{"formula": "Mo2Re2S3Te5", "sg": "P3m1", "xc": "r²SCAN+rVV10", "remark": "doubtful", "volume [Å³/atom]": 23}
{"formula": "PtSn4", "sg": "P3121", "xc": "PET-OMat-S (machine-learned potential)", "elastic constant C44 [GPa]": 23.96, "Poisson's ratio (Hill average)": 0.352, "longitudinal speed of sound in a polycrystal [km/s]": 3.120, "transverse speed of sound in a polycrystal [km/s]": 1.489, "elastic Debye temperature [K]": 170.0, "lab value": "PtSn4 (orthorhombic PtSn4-type, Ccce): Debye temperature = 210 K (single crystal, calorimetric, specific heat)"}
{"formula": "Pb3NiO4", "sg": "R-3c", "xc": "r2SCAN", "formation energy [eV/atom]": -0.9}
{"formula": "C28H22O2S4", "sg": "P21/c", "case": "under 0.5 GPa", "xc": "HLE17", "hole mass (harmonic mean over directions) [m_e]": 1.662}
{"formula": "Co2PdPt2", "sg": "C2/m", "case": "lattice fixed to that of Co2PdNi2", "xc": "optPBE-vdW", "magnetic moment [μB/atom]": 0.8}
{"formula": "Cu3SbS4", "sg": "P-43m", "case": "-2% biaxial strain in the (110) plane", "xc": "PBEsol", "computed band gap [eV]": 0.0, "lab value": "unstrained Cu3SbS4 (famatinite, I-42m): band gap = 0.74 eV (298 K)"}
{"formula": "LaMnSiN", "sg": "P4/nmm", "case": "FM ordering", "xc": "r2SCAN", "remark": "doubtful", "volume [Å³/atom]": 16}
{"formula": "MoSnS2Se2", "sg": "R3m", "case": "under 3 GPa", "xc": "MS-B86bl", "density of states within about 0.2 eV of the Fermi level [states/eV per atom]": 0.146}
{"formula": "LaCoO3", "sg": "R-3c", "case": "+1% equibiaxial strain in (0001), other strain components zero", "xc": "PET-OMat-S (machine-learned potential)", "energy relative to the unstrained cell [meV/atom]": 1.395, "mean in-plane stress, positive in tension [GPa]": 1.935}
{"formula": "Cu3AsS4", "sg": "Pmc21", "xc": "PET-OMAD-S (machine-learned potential)", "shear modulus (Hill average) [GPa]": 19.17, "Young's modulus (Hill average) [GPa]": 52.74, "highest zone-centre vibration of the computed cell [cm⁻¹]": 347.8, "energy relative to the Pmn21 order [meV/atom]": 54.30, "Poisson's ratio (Hill average)": 0.376, "longitudinal speed of sound in a polycrystal [km/s]": 4.578, "lab value": "Cu3AsS4 (phase not stated): shear modulus = 47.5 GPa (298 K, ultrasound), Young's modulus = 132 GPa (298 K), longitudinal speed of sound = 5.5 km/s (298 K, ultrasound)"}
{"formula": "CaClI", "sg": "C2/m", "xc": "LDA", "computed smallest direct gap [eV]": 3.905}
{"formula": "C2H6Zn", "sg": "P21/c", "case": "under 1 GPa", "xc": "HSE06+D3", "computed band gap [eV]": 5.6}
{"formula": "NbW3Se8", "sg": "Pmm2", "xc": "optPBE-vdW", "formation energy [eV/atom]": -0.6}
{"formula": "YbFCl", "sg": "P4/nmm", "xc": "PBEsol", "remark": "doubtful: two programs disagree under PBEsol", "volume [Å³/atom]": 15}
{"formula": "Zr2TiCu3", "sg": "P4/mmm", "xc": "r2SCAN", "volume [Å³/atom]": 16}
{"formula": "LaF3", "sg": "P63/mmc", "xc": "LDA", "computed smallest direct gap [eV]": 6.153, "lab value": "LaF3 (P-3c1): band gap = 9.7 eV"}